Computed values

Sn₂CaBaO₆ (space group No. 123); DFT-PBEsol; average volume per atom 14 Å³ per atom
TiHf₂Se₆ (space group No. 164), biaxially strained by +1.6% in the (11-20) plane; DFT-PBEsol; calculated band gap 0.0 eV
Sn₃HfSe₈ (space group No. 166); DFT-PBE; ρ_calc 5.794 g/cm3; mean nearest-neighbour distance 2.723 Å; lattice parameter a 7.834 Å; c lattice constant 18.87 Å; average Se-site bond length (3 nearest neighbors) 2.744 Å
Ba2BiTaO6 (space group Pmm2); rev-vdW-DF2; calculated min. direct gap 2.332 eV [measured: Ba2BiTaO6 (R-3): band gap 3.2 eV (film, 40 nm, optical absorption)]